Calculated properties

| Formula | Symmetry | Theory | Result | lab value |
|---|---|---|---|---|
| LaFePO | P4/nmm, tetragonal | PBEsol, fully quasi-harmonic | PBEsol orientation-averaged coefficient of linear thermal expansion α at 300 K in the full quasiharmonic approximation 7.5 ×10⁻⁶ K⁻¹ | - |
| MgPtSn | F4̄3m, cubic | DFT (LDA) | magnetic moment per atom 0.0 Bohr magnetons per atom | - |
| ScPtH₃ | Cmcm, orthorhombic | DFT-r2SCAN | cell volume per atom 9 Å³/atom | - |
| CaY₄As₄ | I4/mmm, tetragonal | DFT-r2SCAN | D_calc 4.72 g cm⁻³; energy relative to competing phases 31 meV per atom; atomisation energy per atom 4.92 eV per atom; D(EF) 0.37 per eV per atom | - |
| LuAgS₂ | R3m, rhombohedral | DFT-r2SCAN | D_calc 6.38 g cm⁻³; energy relative to competing phases 18 meV per atom; atomisation energy per atom 4.77 eV per atom | - |
| Sr₂Pd₂In | C2/c, monoclinic | r²SCAN+rVV10 | magnetic moment per atom 0.0 Bohr magnetons per atom | - |
| K2NaInSb2 | Cmce | r²SCAN+rVV10 | magnetic moment per atom 0.0 Bohr magnetons per atom | - |
| LaBr₄O₂(ClO₂) | Pc, monoclinic | r²SCAN, of the electrons alone | double refraction 0.548; optical refractive index 2.156 | - |
| CaZnTi₂O₆ | P4₂/nmc, tetragonal | r²SCAN with independent particles and HSE06's gap, at 589 nm | Δn at 589 nm (for hν < direct Eg) 0.019; index of refraction at λ = 589 nm (if hν is below the direct bandgap) 2.39 | - |
| Ti4N5 | I4/m | DFT-r2SCAN | lowest principal value of ρe-ph at 300 K from the r2SCAN functional 63.52 μΩ-cm; resistivity anisotropy ρ_max/ρ_min (r2SCAN) 1.4; phonon contribution to the resistivity at 77 K (Ziman formula, r2SCAN meta-GGA) 11.05 μΩ-cm; temperature coefficient of the phonon-limited resistivity at 300 K in r2SCAN 0.404 % per K; electron transport lifetime τtr at 300 K (Drude model, r2SCAN) 4.9 fs; r2SCAN plasma frequency 3.56 eV | - |
| Tl₂Te₃ | C2/c, monoclinic | DFT-r2SCAN | E_f -0.2 eV per atom | formation enthalpy = -90.2 kJ/mol (at 298 K, by electromotive force measurements) |
| Ba₂MgP₂ | Ibam, orthorhombic | r²SCAN+rVV10 | cell volume per atom 30 Å³/atom | - |